Relaxed structures from a DFT study of interstitial Fe in MgAl2O4 (Fd-3m)

They can include metastable forms and reference structures, such as a clean host or a free molecule. Learned potentials proposed many of the starting structures, and made any amorphous part.

A periodic cell (Al24FeMg12O48, net moment 2 μB), relaxed in DD-RSH-CAM with forces of up to 0.16 eV/Å left:
85
Lattice="-8.0847 -4.0424 4.0424 -4.0424 4.0424 8.0847 -4.0424 8.0847 -4.0424" pbc="T T T"
Al -4.021 6.069 -2.064
O -5.923 6.192 -1.966
O -4.111 6.179 -0.163
O -5.873 7.948 -0.197
Al -2.024 1.997 -0.063
O -9.971 3.962 -0.116
Al -6.039 6.09 -0.076
Al -8.067 4.08 -0.022
O -6.143 4.221 0.038
O -3.914 1.908 0.08
O -7.95 5.977 0.094
Mg -7.088 1.012 0.957
Mg -11.11 5.103 0.97
Mg -6.732 9.006 1.088
O -2.073 1.875 1.789
O -6.129 6.012 1.832
O -3.93 0.144 1.902
O -10.204 1.911 1.871
O -5.983 2.281 1.94
O -7.943 4.192 1.883
Al -5.984 4.171 1.887
Al -1.983 0.001 1.952
Al -3.956 2.036 2.004
Al -8.068 6.091 2.003
O -8.175 -0.102 2.135
O -12.188 3.927 2.089
O -4.108 3.957 2.1
O -8.096 7.956 2.142
O -9.999 6.122 2.212
Al -10.36 7.953 2.158
Mg -5.069 -0.996 3.045
Mg -9.175 3.101 2.958
Mg -5.023 7.061 3.038
Al -6.437 2.359 3.667
O -3.567 2.226 3.837
O -5.967 4.074 3.8
O -8.252 -1.961 3.878
O -10.003 -0.123 3.883
O -8.172 6.18 3.921
Al -12.087 4.037 4.006
Al -3.946 4.045 4.025
O -10 7.901 3.977
Al -8.06 8.084 4.017
Al -8.13 -0.073 4.057
O -8.081 1.921 4.129
Al -10.077 6.035 4.08
O -6.135 8.215 4.138
O -7.943 9.988 4.125
O -10.213 4.156 4.174
O -12.021 5.944 4.164
O -6.319 -0.227 4.332
Fe -4.938 1.219 4.698
Mg -11.067 1.032 5.016
Mg -11.114 9.118 5.016
Mg -7.08 5.079 5.053
O -3.932 4.137 5.918
O -12.025 4.167 5.941
O -7.947 8.205 5.914
O -8.148 0.073 5.985
O -10.2 5.935 5.961
Al -8.123 1.994 6.123
Al -10.105 4.034 6.069
Al -12.086 6.093 6.069
O -5.944 6.188 6.129
O -6.306 1.734 6.229
O -10.007 2.159 6.187
O -8.189 3.914 6.161
O -13.965 6.232 6.21
O -12.208 8.003 6.177
Mg -5.068 2.992 7.048
Mg -9.07 7.09 7.05
Mg -9.243 -1.084 7.137
O -8.242 2.172 8.015
O -9.996 3.949 7.958
O -12.215 6.217 7.965
Al -10.1 2.056 8.113
Al -8.086 4.051 8.076
O -6.194 4.13 8.148
Al -14.121 6.09 8.078
O -10.152 0.21 8.231
O -11.993 1.914 8.199
O -10.238 1.933 10.018
Al -10.081 0.04 10.112
Al -12.128 2.015 10.092
Al -14.129 4.049 10.078

A periodic cell (Al24FeMg12O48, charge -1, net moment 1 μB), relaxed in DD-RSH-CAM with forces of up to 0.11 eV/Å left:
85
Lattice="-8.0847 -4.0424 4.0424 -4.0424 4.0424 8.0847 -4.0424 8.0847 -4.0424" pbc="T T T"
Al -4.005 6.063 -2.044
O -5.894 6.185 -1.965
O -5.862 7.946 -0.179
O -9.976 3.969 -0.104
Al -6.048 6.105 -0.074
O -4.098 6.173 -0.143
Al -2.05 1.964 -0.049
Al -8.071 4.094 -0.013
O -6.149 4.264 0.022
O -3.921 1.863 0.09
O -7.959 5.988 0.096
Mg -7.112 0.981 0.948
Mg -11.091 5.151 0.978
Mg -6.746 9.007 1.12
O -3.854 0.044 1.842
O -2.083 1.835 1.8
O -6.101 2.37 1.787
O -6.135 6.011 1.847
Al -1.96 -0.019 1.93
O -10.193 1.905 1.888
O -7.97 4.226 1.884
Al -5.995 4.173 1.889
Al -8.086 6.094 2.014
O -8.188 -0.135 2.142
Al -4.013 1.929 2.107
O -12.166 3.927 2.098
O -4.113 3.907 2.128
Al -10.341 7.955 2.181
O -8.117 7.957 2.16
O -9.988 6.097 2.28
Mg -5.09 -0.941 3.039
Mg -9.15 3.092 2.979
Mg -5.027 7.049 3.052
Al -6.394 2.242 3.545
O -5.959 3.99 3.809
O -8.292 -1.993 3.877
O -10.011 -0.149 3.894
O -3.474 2.227 3.921
Al -12.083 4.031 4.018
Al -3.945 4.006 4.037
O -8.151 6.177 3.951
O -9.991 7.901 4.012
Al -8.057 8.074 4.043
Al -8.13 -0.111 4.092
O -8.061 1.884 4.118
Al -10.068 6.031 4.111
O -6.132 8.211 4.15
O -7.934 9.976 4.144
O -10.207 4.145 4.198
O -12.02 5.935 4.192
O -6.367 -0.406 4.431
Fe -4.925 1.012 4.521
Mg -11.076 0.992 5.04
Mg -7.062 5.025 5.043
Mg -11.113 9.125 5.03
O -3.927 4.13 5.925
O -7.945 8.196 5.942
O -8.171 0.056 6.023
O -12.027 4.159 5.962
O -10.203 5.927 5.987
Al -8.112 1.965 6.108
Al -10.106 4.014 6.083
Al -12.093 6.092 6.087
O -5.959 6.171 6.125
O -6.304 1.715 6.206
O -10.012 2.142 6.186
O -8.195 3.891 6.159
O -13.964 6.229 6.234
O -12.209 8.006 6.187
Mg -5.049 2.939 7.009
Mg -9.073 7.074 7.097
Mg -9.289 -1.119 7.168
O -8.241 2.15 8.001
O -9.998 3.924 7.963
O -12.227 6.217 7.971
Al -10.099 2.042 8.119
Al -8.061 4.019 8.065
O -6.163 4.098 8.111
Al -14.119 6.094 8.093
O -12.002 1.894 8.202
O -10.141 0.219 8.252
O -10.245 1.935 10.029
Al -10.081 0.044 10.124
Al -12.139 1.993 10.1
Al -14.131 4.029 10.094

A periodic cell (Al24FeMg12O48, charge -1, net moment 3 μB), relaxed in DD-RSH-CAM with forces of up to 0.15 eV/Å left:
85
Lattice="-8.0847 -4.0424 4.0424 -4.0424 4.0424 8.0847 -4.0424 8.0847 -4.0424" pbc="T T T"
Al -4 6.066 -2.056
O -5.891 6.183 -1.976
O -4.093 6.173 -0.158
O -5.845 7.932 -0.2
Al -2.061 1.952 -0.08
O -9.971 3.981 -0.105
Al -6.042 6.097 -0.08
Al -8.07 4.104 -0.014
O -6.147 4.254 0.02
O -3.923 1.868 0.084
O -7.952 6.001 0.1
Mg -7.132 0.978 0.938
Mg -11.083 5.194 0.959
Mg -6.658 9.006 1.095
O -2.056 1.827 1.762
O -6.104 2.343 1.794
O -6.119 5.994 1.847
Al -1.955 -0.024 1.919
O -3.866 0.073 1.859
O -10.192 1.908 1.88
O -7.959 4.22 1.887
Al -5.986 4.156 1.884
Al -8.067 6.092 2.019
O -8.203 -0.133 2.141
Al -3.937 1.95 2.094
O -12.16 3.929 2.081
O -4.107 3.909 2.11
Al -10.436 7.909 2.195
O -8.035 7.951 2.163
O -9.974 6.086 2.298
Mg -9.152 3.09 2.975
Mg -5.028 7.05 3.046
Mg -5.112 -0.887 3.083
Al -6.403 2.193 3.527
O -8.325 -2.023 3.849
O -5.951 3.955 3.806
O -10.029 -0.153 3.882
O -3.342 2.255 3.858
Al -12.074 4.032 4
Al -3.923 4.011 4.026
O -8.143 6.173 3.953
O -9.99 7.891 4.003
Al -8.046 8.075 4.033
Al -8.169 -0.133 4.092
O -8.07 1.872 4.127
Al -10.058 6.023 4.121
O -6.122 8.216 4.149
O -7.933 9.979 4.135
O -10.206 4.14 4.199
O -12.023 5.938 4.187
O -6.448 -0.515 4.459
Fe -4.896 1.114 4.787
Mg -11.075 1.001 5.028
Mg -7.059 5.004 5.03
Mg -11.116 9.127 5.021
O -3.93 4.128 5.916
O -7.946 8.198 5.927
O -8.227 0.053 6.043
O -12.034 4.166 5.956
O -10.201 5.928 5.987
Al -6.052 8.071 6.041
Al -8.141 1.966 6.116
Al -10.111 4.016 6.082
Al -12.088 6.103 6.085
O -5.977 6.169 6.1
O -10.029 2.149 6.189
O -8.202 3.89 6.154
O -13.958 6.247 6.233
O -12.205 8.016 6.188
O -6.333 1.69 6.262
Mg -5.056 2.951 7.025
Mg -9.067 7.078 7.086
Mg -9.344 -1.135 7.194
O -8.25 2.164 8.011
O -10.006 3.935 7.961
O -12.228 6.227 7.968
Al -10.103 2.062 8.131
Al -8.074 4.024 8.07
O -6.186 4.088 8.106
Al -14.12 6.101 8.088
O -12.009 1.895 8.2
O -10.127 0.254 8.266
O -10.251 1.953 10.041
Al -10.079 0.062 10.128
Al -12.149 1.994 10.091

A periodic cell (Al24FeMg12O48, charge +2, net moment 4 μB), relaxed in DD-RSH-CAM:
85
Lattice="-8.0847 -4.0424 4.0424 -4.0424 4.0424 8.0847 -4.0424 8.0847 -4.0424" pbc="T T T"
Al -4.02 6.066 -2.032
O -6.02 6.179 -1.915
O -9.961 3.937 -0.098
O -4.16 6.192 -0.124
O -6.019 7.983 -0.108
Al -2.027 2.027 0.003
Al -8.058 4.016 0.026
Al -6.008 6.037 0.023
O -3.949 1.891 0.139
O -6.158 4.159 0.123
O -7.939 5.972 0.068
Mg -7.049 0.984 1.045
Mg -11.097 5.073 0.991
Mg -6.908 9.236 1.144
O -3.925 0.058 1.94
O -10.214 1.913 1.908
O -2.159 1.899 1.917
O -7.958 4.162 1.903
O -6.166 5.942 1.904
Al -10.103 0 2.032
Al -1.978 0.026 1.995
Al -4.051 2.055 2.008
Al -6.054 4.034 2.031
O -8.163 7.963 2.021
O -8.217 -0.111 2.149
O -12.247 3.93 2.139
Al -8.061 6.031 2.053
O -9.962 6.164 2.127
Mg -4.399 -1.879 2.17
O -5.949 2.137 2.163
O -4.156 3.919 2.164
Mg -9.095 3.033 3.03
Mg -5.047 7.072 3.036
O -8.22 -1.905 3.943
Fe -4.385 -0.156 3.893
O -10.012 -0.114 3.94
O -4.166 2.031 3.948
O -8.148 6.17 3.915
O -9.89 7.91 3.863
Al -8.114 -0.006 4.048
O -5.947 3.912 3.952
Al -12.107 4.054 4.045
Al -10.066 6.024 4.026
Al -8.025 8.074 4.038
Al -6.14 2.064 4.074
Al -4.06 4.046 4.063
O -6.161 8.22 4.139
O -7.962 9.988 4.142
O -6.235 0.161 4.218
O -8.005 1.914 4.181
O -10.209 4.15 4.165
O -11.998 5.965 4.168
Mg -10.918 8.971 4.921
Mg -11.121 1.011 5.065
Mg -7.066 5.04 5.079
O -12.011 4.162 5.944
O -10.197 5.965 5.938
O -7.975 8.21 5.94
O -7.993 0.115 5.995
O -6.217 1.908 6.006
O -3.948 4.127 5.958
Al -6.116 -0.011 6.086
Al -8.106 2.007 6.074
Al -10.105 4.035 6.077
Al -12.067 6.067 6.076
O -9.988 2.117 6.209
O -8.198 3.898 6.206
O -5.964 6.182 6.191
O -13.928 6.254 6.229
O -12.209 8.141 6.176
Mg -9.118 -1.021 7.081
Mg -5.071 3.04 7.092
Mg -9.076 7.073 7.084
O -9.996 3.915 7.971
O -12.181 6.199 7.968
Al -10.179 2.002 8.069
O -8.21 2.115 8.135
Al -8.096 4.057 8.068
Al -14.108 6.086 8.121
O -10.258 0.075 8.207
O -12.045 1.894 8.205
O -6.197 4.159 8.209
O -10.272 1.87 9.968
Al -10.152 0.001 10.121
Al -12.141 2.03 10.126
